DFT results

r²SCAN predicts that rhenium replacing zinc (ReZn) in IGZO (InGaZnO4) in R3m, rhombohedral (1 out of 4) has a substitution energy of 5.3 eV.
HLE16 predicts that a neutral silver monovacancy (VAg) in Ag1 Cl6 Co1 Rb2 in Fm-3m, cubic (supercell of 40 atoms) (remark: doubtful: the moment doesn't fit the electron count, so bands are partly filled on this k-mesh) has a total spin moment per cell of 14.25 μ_B and a highest spin magnetic moment among all atomic sites of 2.600 μ_B.
GGA-PBEsol gives Hf3 N1 V1 in Cmcm, orthorhombic a volume per atom of 16 Å3/atom.
HSE predicts that Al1 F5 H2 K2 O1 in Cmcm, orthorhombic has a lattice parameter a of 9.663 Å, a unit cell dimension b of 8.030 Å and a unit-cell edge length c of 7.503 Å. When it is measured, a = 9.2, b = 8.119, c = 7.486 Å (diffraction, on the paper's own axes).